At the SevenNet-0 (machine-learned potential) level, ilmenite CdO3Sn (R-3, rhombohedral) shows a bulk modulus B of 133 GPa. As measured, CdO3Sn (phase not stated) has a bulk modulus of 185 GPa. At the r²SCAN level, a neutral Hf vacancy (next to 2 C and 4 N) in Hf4CN3 (Pm-3m) (32-atom cell, from the pure elements) (remark: doubtful) shows a defect formation energy of 3.5 eV. According to GGA-PBE, a two-dimensional crystal of 2H-MoTe2 (P63/mmc, hexagonal) (number of layers: 3) has a conduction-band effective mass of 0.53 m₀. According to GGA-PBEsol, zinc-blende InSb (F-43m) has a volume per atom of 35 Å^3/atom. In the lab, it shows a volume of 33.98 Å³/atom (diffraction).